crystal; symmetry; system; lab value; theory; remark; result
CaLa2Ir; R3m, No. 160; strontium dopant on a lanthanum site (site 1 of 2), 1 in 14; -; PET-OMat-S (machine-learned potential); -; ΔE_sub 0.59 eV
Mn3Ge2; R-3m, No. 166; -; -; DFT-PBEsol; -; formation energy per atom -0.14 eV/atom
Sr6MgAg; I4/mmm; -; -; MACE-MPA-0 (machine-learned potential); -; "Voigt–Reuss–Hill shear modulus 8.42 GPa; E_VRH 21.29 GPa; elastic stiffness constant C11 21.23 GPa; elastic stiffness constant C12 11.65 GPa; elastic stiffness constant C13 11.48 GPa; elastic stiffness constant C33 24.34 GPa"
stannite copper zinc silicon sulfide; -; -; Cu2ZnSiS4 (orthorhombic, wurtzite-derived, Pmn21): band gap = 3.25 eV; DD-RSH-CAM; -; "theoretical maximum gap around the Fermi energy 3.179 eV; theoretical HOMO-LUMO energy gap ΔEHL 3.179 eV"
MgZnS2; P-4m2; neutral Zn vacancy, under +1.5% of biaxial strain in the (001) plane, 32-atom cell, from the pure elements; -; GAM; -; E_f 4.46 eV
YbAuIn2; Cmcm; -; volume = 23.16 Å³/atom (diffraction); DFT-HSE06; -; average volume per atom 23.9 A^3/atom
LaRu2SiAs; I4mm, No. 107; (100) face, 10.5 Å film; -; DFT-PBEsol; -; theoretical energy band gap 0.00 eV
Ba2Zn; I4/mcm, No. 140; -; -; DFT (LDA); -; theoretical energy band gap 0.00 eV
cobalt; P6/mmm, No. 191; -; Co (P63/mmc): saturation moment per atom = 1.72 μB (from saturation magnetisation); DFT (LDA); -; magnetic moment per atom 1.57 μ_B/atom
MgLaRhGe2; I-4m2, No. 119; strontium dopant on a lanthanum site, 1 in 5; -; DFT-r2SCAN; -; ΔE_sub 1.08 eV
NiCu4; -; slab model of the (110) surface, about 8 Å thick ({210} on the underlying cubic axes), with Co for the outermost Cu; -; DFT-PBEsol; -; "average nearest-neighbor distance 2.376 Å; vertical distance between the top and bottom atoms 6.725 Å; nearest-neighbour distance from a substitution site to the rest of the slab 2.314 Å"
VGe2O6; C2/c, No. 15; (001) face, 7.8 Å film; -; DFT-HSE06; doubtful: the run may have ended in a false, metastable or unconverged electronic or spin state; "near-Fermi-level density of states (DOS, window half-width ≈ 0.2 eV) 0.172 states/eV per atom; spin polarisation near the Fermi level 100 %"